First-principles data

r²SCAN predicts that LaAl3C3 [P63/mmc] has a volume of 13 Å³ per atom. HSEsol predicts that CsNa5Te3 [P42/mnm] has a volume of 37 Å³ per atom. PBEsol+DMFT at 600 K with a fixed double counting, paramagnetic gives YCr2Si2C [P4/mmm] (double counting: fixed, bands: pbesol, kelvin: 600) a paramagnet's gap by DMFT of 0.0 eV, a mass enhancement by DMFT of 1.59, an electronic heat capacity coefficient γ by DMFT, per formula unit of 18.4 mJ/(mol K²), a paramagnet's largest lasting local moment along one axis by DMFT of 0.56 μB and a largest instantaneous local moment along one axis by DMFT of 1.96 μB. r²SCAN gives the (101) surface of epsilon1-Cu₃Ge a surface energy of 1.1 J/m². r²SCAN predicts that YRuVO₆ [Pna2₁, #33] has a largest atomic moment of 0.98 μB, a magnetisation of 0.00 T and a lead of parallel spins over the best other order of -47 meV per magnetic atom. AFQMC on cohesion (against r2SCAN+rVV10) gives KAlSiSe₄ [I222, #23] a correction by AFQMC to the cohesive energy of -0.06 eV per atom. HSE06 predicts that Sr₂ZnCoO₄ [Pmc2₁, #26] has a volume of 14 Å³ per atom. r²SCAN predicts that MnRuAs [P6̄2m, #189] has a volume of 15 Å³ per atom. Experiment gives it a volume of 14.76 Å³/atom (diffraction).